With PET-MAD-S 1.6 (machine-learned potential), we obtain for Ca4SnGeP4 (space group Cm) an average volume per atom of 23.5 Å3/atom.
Calculations on Li<sub>3</sub>NbO<sub>4</sub> (space group I4/mmm) ((110)-plane biaxial strain: +1.5%) with PET-OMat-S+D3(BJ) (machine-learned potential) yield an average volume per atom of 9.1 Å3/atom. When unstrained Li3NbO4 (C2/m) is measured, the volume is 9.48 Å³/atom (300 K, diffraction).
With DFT-LDA, we obtain for ordered In<sub>0.5</sub>Al<sub>1.5</sub>NAs (space group Cm) an average volume per atom of 16.8 Å3/atom.
With WC, we obtain for HfSiC<sub>2</sub> (space group P6<sub>3</sub>mc) (under 10 GPa) an average volume per atom of 12.4 Å3/atom.
With DFT (r2SCAN), we obtain for BeHgMgSe<sub>3</sub> (space group Imm2) an average volume per atom of 23.9 Å3/atom.
Calculations on In<sub>2</sub>Al<sub>2</sub>AsBi<sub>3</sub> (space group P3m1) with DFT-LDA yield an average volume per atom of 31.3 Å3/atom.
With MS-B86bl, we obtain for Hg<sub>2</sub>BC<sub>2</sub> (space group I4/mmm) an average volume per atom of 14.2 Å3/atom.
With DFT-LDA, we obtain for CsRbCaCl<sub>4</sub> (space group I4mm) ((001)-plane biaxial strain: -2.4%) an average volume per atom of 30.1 Å3/atom.
Calculations on LaTlS<sub>2</sub> (space group R-3m) with vdW-DF3-opt1 yield an average volume per atom of 28.3 Å3/atom.
With vdW-DF2, we obtain for ordered Sn<sub>0.4</sub>Ge<sub>0.6</sub>S<sub>0.2</sub>Se<sub>0.8</sub> (space group R3m) (remark: doubtful: it relaxed to a cell whose proportions differ from the given one's by over 8%) an average volume per atom of 29.3 Å3/atom.
With hybrid DFT (HSE06), we obtain for ordered Mg<sub>0.4</sub>Zn<sub>0.6</sub>S<sub>0.4</sub>Se<sub>0.6</sub> (space group R3m) an average volume per atom of 23.0 Å3/atom.
With DFT (PBEsol), we obtain for CoPdGe<sub>4</sub> (space group R-3m) an average volume per atom of 16.1 Å3/atom.